Simulation summary

AlAgAs2P2 (C2), at 1 GPa by HSE06@PBE -> computed smallest direct gap 1.886 eV
zinc blende ZnO by GW (G0W0@PBE) -> computed smallest direct gap 1.893 eV; vs expt.: band gap = 3.27 eV (zinc blende)
indium monoselenide (R3m) by PBE+D3(BJ) -> computed smallest direct gap 0.314 eV; vs expt.: smallest direct gap = 1.35 eV (rhombohedral)
AlInN2 (P4/mmm) by PBE -> computed smallest direct gap 2.419 eV; vs expt.: Al0.5In0.5N (alloy, wurtzite, P63mc): optical gap = 2.56 eV (film, sputtered on sapphire, degenerate n-type 10^20-10^21 cm-3, Burstein-Moss shifted)
t-hafnium dioxide, -2% uniaxial strain along [001] by PBE0@PBE -> computed smallest direct gap 7.127 eV; vs expt.: unstrained HfO2 (monoclinic, P21/c): smallest direct gap = 5.61 eV (powder, 300 K, diffuse reflectance)
AlGa2N3 (I-4m2), +3% shear strain between [100] and [001] by TASK -> computed smallest direct gap 3.614 eV; vs expt.: AlGa2N3 (alloy, P63mc): band gap = 4.09 eV (film, photoluminescence peak)
SnTiHf2O8 (Immm), -0.75% uniaxial strain along [010] by rSCAN -> computed smallest direct gap 2.382 eV
NbAg2NaS4 (I-42m) by HSE06@PBE -> computed smallest direct gap 2.222 eV